{"compound": "Pt₃Ni₂Al intermetallic", "space_group": "Cmmm", "method": "PET-OMat-S (machine-learned potential)", "formation energy [eV per atom]": -0.46}
{"compound": "W₂Co₃Cu₃ intermetallic", "space_group": "R32", "method": "SevenNet-0 (machine-learned potential)", "formation energy [eV per atom]": 0.17}
{"compound": "W2Ru4IrPt", "space_group": "Amm2", "method": "DFT-HSE06", "formation energy [eV per atom]": -0.32}
{"compound": "Li₂ZnGeO₄ (lithium zinc germanate)", "space_group": "Pmn2₁", "method": "DFT-PBEsol", "formation energy [eV per atom]": -1.92}
{"compound": "Lu₄Te₂SeS", "space_group": "P2/m", "method": "DFT-HSE06", "formation energy [eV per atom]": -1.58}
{"compound": "Fe5Ni", "space_group": "C2/m", "method": "DFT-r2SCAN", "remark": "not the ground state; doubtful: it includes the strain energy of another functional's geometry", "formation energy [eV per atom]": 0.27}
{"compound": "Ni₃PtPd₃Al intermetallic", "space_group": "C2/c", "method": "DFT-HSE06", "remark": "doubtful: it includes the strain energy of another functional's geometry", "formation energy [eV per atom]": -0.45}
{"compound": "ReGaSi (rhenium gallium silicide)", "space_group": "P4/nmm", "method": "vdW-DF-C09", "remark": "doubtful: it includes the strain energy of another functional's geometry", "formation energy [eV per atom]": -0.31}
{"compound": "Hf₂Zr₂N₃ (hafnium zirconium nitride)", "space_group": "C2/m", "method": "rev-vdW-DF2", "remark": "doubtful: it includes the strain energy of another functional's geometry", "formation energy [eV per atom]": -1.75}
{"compound": "CoPt₂Cu₄ intermetallic", "space_group": "Immm", "method": "WC", "remark": "doubtful: it includes the strain energy of another functional's geometry", "formation energy [eV per atom]": 0.00}
{"compound": "HfCoSi (hafnium cobalt silicide)", "space_group": "I4/mmm", "method": "DFT (LDA)", "remark": "doubtful: it includes the strain energy of another functional's geometry", "formation energy [eV per atom]": -0.87}
{"compound": "AgCuIn2Te4", "space_group": "I-42m", "method": "DFT-r2SCAN", "formation energy [eV per atom]": -0.37}
{"compound": "Pt₄In intermetallic", "space_group": "Imma", "method": "PET-OMat-S (machine-learned potential)", "formation energy [eV per atom]": -0.23}
{"compound": "AuCu", "space_group": "R-3m", "method": "r2SCAN+SOC", "remark": "doubtful: it includes the strain energy of another functional's geometry", "formation energy [eV per atom]": 0.01, "measured": "AuCu (phase not stated): formation enthalpy -4.46 kcal/mol (298.15 K)"}
{"compound": "Cd₃Zn₂MgS₂Se₄", "space_group": "Cm", "method": "DFT-PBEsol", "formation energy [eV per atom]": -0.74}
{"compound": "HfSiO₄ (hafnium silicate)", "space_group": "I4₁md", "method": "r2SCAN+rVV10", "remark": "doubtful: it includes the strain energy of another functional's geometry", "formation energy [eV per atom]": -3.30, "measured": "HfSiO4 (I41/amd): formation enthalpy -2050 kJ/mol (powder, 298 K, drop solution calorimetry)"}
{"compound": "AlInPSb", "space_group": "R3m", "method": "DFT-HSE06", "remark": "doubtful: it includes the strain energy of another functional's geometry", "formation energy [eV per atom]": -0.27}
{"compound": "VRu₂Zn intermetallic", "space_group": "P4/mmm", "method": "DFT-PBEsol", "formation energy [eV per atom]": -0.22}
{"compound": "GaAlNi₄TiSc", "space_group": "Imm2", "method": "SevenNet-0 (machine-learned potential)", "formation energy [eV per atom]": -0.61}
{"compound": "PtCd₃Ag intermetallic", "space_group": "Cm", "method": "SOGGA", "remark": "doubtful: it includes the strain energy of another functional's geometry", "formation energy [eV per atom]": -0.15}
{"compound": "NbMo2Se6", "space_group": "Cm", "system": "sheet, 1 layer", "method": "rVV10", "formation energy [eV per atom]": -0.55}
{"compound": "SrYAu₂Zn₂ intermetallic", "space_group": "P3̄m1", "method": "PET-OMAD-S (machine-learned potential)", "formation energy [eV per atom]": -0.63}
{"compound": "AlCuSTe", "space_group": "Ama2", "method": "DFT (LDA)", "remark": "doubtful: it includes the strain energy of another functional's geometry", "formation energy [eV per atom]": -0.49}
{"compound": "ScCu₅ intermetallic", "space_group": "F4̄3m", "method": "MS-PBEl", "remark": "doubtful: it includes the strain energy of another functional's geometry", "formation energy [eV per atom]": -0.18}